Calculated properties

monoclinic NaGeI<sub>3</sub> (#11) | PET-OMat-S (machine-learned potential) (remark: without LO-TO splitting) | maximum zone-center phonon frequency (no LO-TO splitting): 170 cm-1
KYHf2O6 (P4/mmm) | SevenNet-0 (machine-learned potential) (remark: without LO-TO splitting) | maximum zone-center phonon frequency (no LO-TO splitting): 794 cm-1
trigonal BAlAsSb (#156) | PET-MAD-S 1.6 (machine-learned potential) (remark: without LO-TO splitting) | maximum zone-center phonon frequency (no LO-TO splitting): 557 cm-1
tetragonal ZnCr<sub>2</sub>O<sub>4</sub> (#141) | PET-OMat-S (machine-learned potential) (remark: doubtful; without LO-TO splitting) | maximum zone-center phonon frequency (no LO-TO splitting): 647 cm-1; vs experimental value: ZnCr2O4 (cubic spinel, Fd-3m): highest zone-centre phonon 688 cm⁻¹ (single crystal, 300 K, Raman scattering)
bütschliite K<sub>2</sub>CaC<sub>2</sub>O<sub>6</sub>, +3% strain applied along the [1-100] axis | DFT-PBEsol (remark: without LO-TO splitting) | maximum zone-center phonon frequency (no LO-TO splitting): 1415 cm-1; vs experimental value: unstrained K2CaC2O6 (R-3m): highest zone-centre phonon 1401 cm⁻¹ (Raman spectroscopy)
monoclinic TaNbSe<sub>5</sub> (#6) | MACE-MPA-0 (machine-learned potential) (remark: without LO-TO splitting) | maximum zone-center phonon frequency (no LO-TO splitting): 208 cm-1
chalcopyrite AgGaSe2 (I-42d) | DFT (LDA) (remark: without LO-TO splitting) | maximum zone-center phonon frequency (no LO-TO splitting): 248 cm-1; vs experimental value: highest zone-centre phonon 254.8 cm⁻¹ (Raman scattering)
trigonal InBNP (#156) | PET-OMat-S (machine-learned potential) (remark: without LO-TO splitting) | maximum zone-center phonon frequency (no LO-TO splitting): 922 cm-1
CoCdSi2As2 (R3m) | SevenNet-l3i5 (machine-learned potential) (remark: without LO-TO splitting) | maximum zone-center phonon frequency (no LO-TO splitting): 365 cm-1
tetragonal HfGeO<sub>4</sub> (#113) | DFT-PBEsol (remark: without LO-TO splitting) | maximum zone-center phonon frequency (no LO-TO splitting): 812 cm-1
rhombohedral RbKSn<sub>2</sub>O<sub>3</sub> (#166), -0.5% equibiaxial strain in (0001) | SevenNet-0+D3(BJ) (machine-learned potential) (remark: without LO-TO splitting) | maximum zone-center phonon frequency (no LO-TO splitting): 619 cm-1
trigonal Ga<sub>3</sub>SbN<sub>4</sub> (#156) | PET-MAD-S 1.6 (machine-learned potential) (remark: without LO-TO splitting) | maximum zone-center phonon frequency (no LO-TO splitting): 680 cm-1
hexagonal SiO<sub>2</sub> (#180), +1.5% equibiaxial strain in (0001) | non-SCC DFTB (tight binding) (remark: without LO-TO splitting) | maximum zone-center phonon frequency (no LO-TO splitting): 1197 cm-1; vs experimental value: unstrained SiO2 (P42/mnm): highest zone-centre phonon 966.2 cm⁻¹ (Raman)
HfZrN2 (P-6m2) | SevenNet-l3i5 (machine-learned potential) (remark: without LO-TO splitting) | maximum zone-center phonon frequency (no LO-TO splitting): 701 cm-1
rhombohedral TaNb<sub>2</sub>N<sub>3</sub> (#155), -3% equibiaxial strain in (0001) | DFT-PBEsol (remark: without LO-TO splitting) | maximum zone-center phonon frequency (no LO-TO splitting): 620 cm-1
tetragonal SrHfSb<sub>2</sub>Se<sub>2</sub> (#99) | PET-OMAD-S (machine-learned potential) (remark: without LO-TO splitting) | maximum zone-center phonon frequency (no LO-TO splitting): 170 cm-1
antifluorite Mg2Ge (Fm-3m), on the lattice of Mg2Si | DFT (r2SCAN) (remark: without LO-TO splitting) | maximum zone-center phonon frequency (no LO-TO splitting): 269 cm-1
orthorhombic ordered Sn<sub>0.5</sub>Si<sub>0.5</sub>O<sub>2</sub> (#65), +2.4% equibiaxial strain in (001) | rigid-ion Morse (force field) (remark: without LO-TO splitting) | maximum zone-center phonon frequency (no LO-TO splitting): 889 cm-1
orthorhombic PtCo<sub>2</sub>Al<sub>6</sub> (#71) | DFT-PBE (remark: without LO-TO splitting) | maximum zone-center phonon frequency (no LO-TO splitting): 347 cm-1
cubic GeTi<sub>2</sub>SnO<sub>6</sub> (#225) | SevenNet-l3i5 (machine-learned potential) (remark: without LO-TO splitting) | maximum zone-center phonon frequency (no LO-TO splitting): 854 cm-1
BaSrSnTiO6 (Pmm2) | SevenNet-l3i5 (machine-learned potential) (remark: without LO-TO splitting) | maximum zone-center phonon frequency (no LO-TO splitting): 729 cm-1
trigonal Te (P3221) | PBEsol+D3 (remark: without LO-TO splitting) | maximum zone-center phonon frequency (no LO-TO splitting): 128 cm-1; vs experimental value: highest zone-centre phonon 140 cm⁻¹ (trigonal, 300 K, Raman scattering)
monoclinic ThHf<sub>2</sub>O<sub>6</sub> (#12) | DFT (r2SCAN) (remark: without LO-TO splitting) | maximum zone-center phonon frequency (no LO-TO splitting): 729 cm-1
tetragonal GaPO<sub>4</sub> (#82) | DFT-PBEsol (remark: without LO-TO splitting) | maximum zone-center phonon frequency (no LO-TO splitting): 1034 cm-1
monoclinic TaTiAl<sub>6</sub> (#12) | PET-MAD-S 1.6 (machine-learned potential) (remark: without LO-TO splitting) | maximum zone-center phonon frequency (no LO-TO splitting): 352 cm-1
cubic perovskite CaSnO<sub>3</sub> (#221) | DFT (r2SCAN) (remark: without LO-TO splitting) | maximum zone-center phonon frequency (no LO-TO splitting): 758 cm-1
rhombohedral Al<sub>2</sub>NP (#160), +0.8% strain applied along the [1-100] axis | PET-OMat-S (machine-learned potential) (remark: without LO-TO splitting) | maximum zone-center phonon frequency (no LO-TO splitting): 631 cm-1
hexagonal InTe (#194) | DFT-PBEsol (remark: without LO-TO splitting) | maximum zone-center phonon frequency (no LO-TO splitting): 147 cm-1
hexagonal LiAlO<sub>2</sub> (#194) | SevenNet-l3i5 (machine-learned potential) (remark: without LO-TO splitting) | maximum zone-center phonon frequency (no LO-TO splitting): 962 cm-1
B2 CoFe, -2% strain applied along the [110] axis | CHGNet 0.3.0 (machine-learned potential) (remark: without LO-TO splitting) | maximum zone-center phonon frequency (no LO-TO splitting): 194 cm-1
orthorhombic VSnS<sub>4</sub> (#65) | PET-OMat-S (machine-learned potential) (remark: without LO-TO splitting) | maximum zone-center phonon frequency (no LO-TO splitting): 356 cm-1
trigonal NaLiNi<sub>4</sub>O<sub>6</sub> (#164) | MACE-MPA-0 (machine-learned potential) (remark: without LO-TO splitting) | maximum zone-center phonon frequency (no LO-TO splitting): 440 cm-1